DFT results

| Crystal | Space group | Case | experimental value | Functional | Remark | Result |
|---|---|---|---|---|---|---|
| Bi5Sb7(010) surface | Cm, monoclinic | slab thickness = 6.6 Å | - | PBEsol | - | E_vac − E_CBM 4.3 eV |
| Cr2Fe5 | I4/mmm, tetragonal | - | - | v2-sregTM | - | density of states within about 0.2 eV of the Fermi energy 0.776 states/eV per atom; spin polarisation of the electronic states near the Fermi level 29.52 %; largest on-site spin moment 2.413 μ_B |
| InSiTe3 | P-31m, trigonal | - | - | SevenNet-l3i5+D3(BJ) (machine-learned potential) | - | volume per atom 31 Å³ per atom |
| Sc3InAl2N6 | P-3m1 | neutral Al-on-Sc antisite (site 2 of 2), 48-atom cell, from the pure elements | - | vdW-DF-cx | doubtful: it includes the strain energy of another functional's geometry | defect formation energy 2.1 eV |
| disodium acetylide (NaC) | Immm, orthorhombic | (010) face, slab thickness = 16.2 Å | - | HSE06 | - | E_vac − E_CBM 1.7 eV |
| As4SO3 | P1, triclinic | - | - | rVV10 | - | E_f -0.6 eV per atom |
| BaGaSbF | P4/nmm, tetragonal | - | - | r2SCAN | - | lattice parameter along the a axis 4.861 Å; c-axis length 8.426 Å; crystal density 5.803 g/cm^3; mean distance to the closest neighbouring atom 2.748 Å; min. internuclear distance 2.712 Å |
| vacancy-ordered double perovskite cesium hexabromostannate(IV) | Fm-3m, cubic | (111) face, slab thickness = 6.2 Å | - | r2SCAN | - | ionization potential (IP) 6.6 eV |
| PrTeCl | P4/nmm, tetragonal | - | - | HSE06 | - | net spin moment 0.7 μB/atom |
| MnFe6Ge | P-6m2, hexagonal | neutral antisite germanium on the iron sublattice (Ge_{Fe}) (site 2 of 2), 24-atom simulation cell | - | r2SCAN | - | density of states within about 0.4 eV of the Fermi energy 0.651 states/eV per atom; spin polarisation of the electronic states near the Fermi level -53.38 %; net spin magnetisation per cell 57.54 μ_B; largest on-site spin moment 3.825 μ_B |
| Sc2Zr2Se5S | Pm, monoclinic | - | - | r2SCAN | - | density of states within about 0.4 eV of the Fermi energy 0.278 states/eV per atom; GH 36.64 GPa; Young's modulus E in the Hill approximation 87.48 GPa; mixing energy relative to ScZrSe3 and ScZrS3 in the P-6c2 structure 2.808 meV per atom; VRH Poisson's ratio 0.194; aggregate compressional wave velocity VP 4.461 km s⁻¹ |
| FeTi2Si2 | C2/m, monoclinic | gallium-on-silicon substitution (Ga_{Si}) (next to 3 Fe, 1 Si and 5 Ti), 1/12 substitution | - | r2SCAN | doubtful: the average over energy may be far from the value at the Fermi level itself, and can even change the other way | density of states within about 0.4 eV of the Fermi energy 0.602 states/eV per atom |
| MgPd2Au5 | Pbam, orthorhombic | cadmium-on-gold substitution (Cd_{Au}) (site 3 of 3), 1/20 substitution | - | HISS | - | density of states within about 0.4 eV of the Fermi energy 0.202 states/eV per atom |
| 1T-vanadium(IV) selenide | - | tin-on-vanadium substitution (Sn_{V}), 1/9 substitution | - | LDA | not the ground state; doubtful: it includes the strain energy of another functional's geometry | substitution energy 1.4 eV |
| RuIr7 | Fm-3m, cubic | manganese-on-iridium substitution (Mn_{Ir}) (next to 12 Ir), 1/28 substitution | - | r2SCAN | doubtful | net spin magnetisation per cell 2.81 μ_B |
| MgScRhPd | F-43m | - | - | optB86b-vdW | - | density of states within about 0.2 eV of the Fermi energy 0.510 states/eV per atom; Fermi velocity averaged over the Fermi surface 4.125 10⁵ m/s |
| bismuth diselenide (BiSe2) | C2/m, monoclinic | two-dimensional (2D) nanosheet, thickness of 3 layers | - | HSE06+D3 | - | mean distance to the closest neighbouring atom 2.569 Å; z_max − z_min of the atomic positions 12.98 Å; average interlayer spacing 4.883 Å |
| Ti2Ag | I4/mmm, tetragonal | antimony-on-silver substitution (Sb_{Ag}), 1/9 substitution | - | HSE06 | - | substitution energy -0.8 eV |
| Pb4STe3 | C2/m, monoclinic | - | - | PET-OMat-S (machine-learned potential) | - | volume per atom 33 Å³ per atom |
| Ga3Al2P3Sb2 | Cm, monoclinic | sulfur-on-phosphorus substitution (S_{P}) (site 2 of 2), 1/9 substitution | - | PBEsol+D3(BJ) | - | theoretical max. energy gap near EF 0.230 eV; theoretical HOMO-LUMO gap 0.000 eV |
| orthorhombic LuFeO3 | Pnma | - | LuFeO3 (P63cm): ordered moment 2.84 μB (for Fe, at 6 K, by neutron diffraction, on a bulk sol-gel sample) | PBEsol | - | density of states within about 0.4 eV of the Fermi energy 0.673 states/eV per atom; spin polarisation of the electronic states near the Fermi level -52.95 %; largest on-site spin moment 2.291 μ_B |
| TiPt4Au4 | Cm, monoclinic | - | - | OFR2 | - | density of states within about 0.4 eV of the Fermi energy 0.407 states/eV per atom |
| CsRbC2O2 | Cmcm, orthorhombic | - | - | MACE-MPA-0 (machine-learned potential) | - | ω_max(Γ) of the simulation cell 1952 cm-1 |
| CdZn3S3Se | Cm | (010) surface, 9.8 Å film | - | PBEsol | - | ionization potential (IP) 6.0 eV |